First-principles data

We ran PBEsol on RbAuSe [Cmcm] (+2% biaxial strain in the (001) plane, other dimensions held) and found that its average ε∞ is 4.697 and its n_avg (long-wavelength limit, mean over directions) is 2.167.

When rhombohedral F6GeSr [R-3m] is calculated with SOGGA, the average ε∞ is 2.340, the n_avg (long-wavelength limit, mean over directions) is 1.530 and the birefringence (ne − no) is 0.035.

We ran PBEsol on pyrite-type MgTe2 (remark: doubtful) and found that its average ε∞ is 11.04 and its n_avg (long-wavelength limit, mean over directions) is 3.323.

We ran PBEsol on cubic Cs2I6Po [Fm-3m] (+3% biaxial strain in the (110) plane) and found that its average ε∞ is 5.121 and its n_avg (long-wavelength limit, mean over directions) is 2.263.

We ran PBEsol on tetragonal ordered ZnSe0.5Te0.5 [P-4m2] (remark: doubtful) and found that its average ε∞ is 8.500 and its n_avg (long-wavelength limit, mean over directions) is 2.916.

When rhombohedral Al3O6Sc [R-3] is calculated with PBEsol, the average ε∞ is 3.804, the n_avg (long-wavelength limit, mean over directions) is 1.950 and the birefringence (ne − no) is -0.024.

When O3-CoNaO2 [R-3m] (-1% uniaxial strain along [1-100]) is calculated with PBEsol (remark: doubtful), the average ε∞ is 8.105 and the n_avg (long-wavelength limit, mean over directions) is 2.847.

When triclinic C12H10Cl2CdN2O4 [P-1] is calculated with r2SCAN, the average ε∞ is 2.917 and the n_avg (long-wavelength limit, mean over directions) is 1.708.

When monoclinic CsHSi [P2_1/m] is calculated with PBEsol (remark: doubtful), the average ε∞ is 7.714 and the n_avg (long-wavelength limit, mean over directions) is 2.777.

We ran r2SCAN on orthorhombic Ag2O4U [Cmmm] (remark: doubtful) and found that its average ε∞ is 5.029 and its n_avg (long-wavelength limit, mean over directions) is 2.242.

We ran PBEsol on cassiterite (O2Sn) (remark: doubtful) and found that its average ε∞ is 4.636 and its n_avg (long-wavelength limit, mean over directions) is 2.153. Measurements on it find an electronic permittivity of 4.05 (average over crystal directions) and a refractive index of 2 (mean index).

We ran EV93 on tetragonal ordered Sn0.5Si0.25Ge0.25O2 [I-4m2] and found that its average ε∞ is 3.902 and its n_avg (long-wavelength limit, mean over directions) is 1.975.

We ran PBEsol on cubic AgBiBr6Cs2 and found that its average ε∞ is 5.473, its n_avg (long-wavelength limit, mean over directions) is 2.340 and its birefringence (ne − no) is 0.000.

We ran PBEsol on cubic Cs2F6Sn [Fm-3m] and found that its average ε∞ is 2.134, its n_avg (long-wavelength limit, mean over directions) is 1.461 and its birefringence (ne − no) is 0.000.

When BeHg3S4 [P-43m] is calculated with AK13, the average ε∞ is 6.669, the n_avg (long-wavelength limit, mean over directions) is 2.582 and the birefringence (ne − no) is 0.000.

We ran PBEsol on monoclinic GaInSe2Te2Zn [C2] (remark: doubtful) and found that its average ε∞ is 9.485 and its n_avg (long-wavelength limit, mean over directions) is 3.080.

When monoclinic ordered Mg0.25Zn0.75O [Pm] (+1.5% uniaxial strain along [001], other dimensions held) is calculated with PBEsol (remark: doubtful), the average ε∞ is 4.452 and the n_avg (long-wavelength limit, mean over directions) is 2.110.

When monoclinic ordered In0.5Al0.5Cl3 [C2] is calculated with EV93, the average ε∞ is 2.930, the absorption edge at α = 10 μm⁻¹ is 4.670 eV, the reflectivity at 589 nm is 9.036 %, the n(589 nm) is 1.860, the imaginary refractive index (589 nm) is 0.000 and the n(193 nm) is 2.259.

When LiGeBiS3 [P3m1] is calculated with PBEsol (remark: doubtful), the average ε∞ is 13.62 and the n_avg (long-wavelength limit, mean over directions) is 3.690.

When monoclinic C7H4I2Se [P2_1/m] is calculated with r2SCAN+D3(BJ)-ATM (remark: doubtful), the average ε∞ is 4.992 and the n_avg (long-wavelength limit, mean over directions) is 2.234.

When tetragonal Al7PSb6 [I-4m2] is calculated with N12 (remark: doubtful), the average ε∞ is 11.16 and the n_avg (long-wavelength limit, mean over directions) is 3.341.

When monoclinic C8H6Te2 [P2_1/c] is calculated with SOGGA11, the average ε∞ is 3.626 and the n_avg (long-wavelength limit, mean over directions) is 1.904.

When orthorhombic GeHgLi2S2Se2 [Fmm2] is calculated with PBEsol (remark: doubtful), the average ε∞ is 6.789 and the n_avg (long-wavelength limit, mean over directions) is 2.606.

We ran PBEsol on monoclinic NaO8P3 [C2/m] and found that its average ε∞ is 2.727, its absorption edge at α = 10 μm⁻¹ is 6.380 eV, its reflectivity at 589 nm is 6.992 %, its n(589 nm) is 1.719, its imaginary refractive index (589 nm) is 0.000 and its n(193 nm) is 2.010.

When monoclinic Na5NpO6 [C2/m] is calculated with SOGGA11, the average ε∞ is 3.021 and the n_avg (long-wavelength limit, mean over directions) is 1.738.

When Li2TiF6 [P42/mnm] is calculated with SOGGA, the average ε∞ is 2.497, the n_avg (long-wavelength limit, mean over directions) is 1.580 and the birefringence (ne − no) is 0.022.

We ran PBEsol on monoclinic ordered Sn0.25Si0.75O2 [C2] (+4.5% biaxial strain in the (001) plane) and found that its average ε∞ is 2.402 and its n_avg (long-wavelength limit, mean over directions) is 1.550.

We ran PBEsol on NiHgF6 [R-3] (remark: doubtful) and found that its average ε∞ is 5.696 and its n_avg (long-wavelength limit, mean over directions) is 2.387.

When monoclinic O7P2Zn2 [P2_1/c] is calculated with r2SCAN+D3(BJ)-ATM, the average ε∞ is 2.987 and the n_avg (long-wavelength limit, mean over directions) is 1.728.

When tetragonal Br2I2Rb2Sn [I4/mmm] is calculated with PBEsol (remark: doubtful), the average ε∞ is 7.058 and the n_avg (long-wavelength limit, mean over directions) is 2.657.

When orthorhombic AlN3Sc2 [Cmc2_1] is calculated with PBEsol (remark: doubtful), the average ε∞ is 6.852 and the n_avg (long-wavelength limit, mean over directions) is 2.618.

When Mn4Si7 [P-4c2] is calculated with PBEsol (remark: doubtful), the average ε∞ is 26.29 and the n_avg (long-wavelength limit, mean over directions) is 5.127.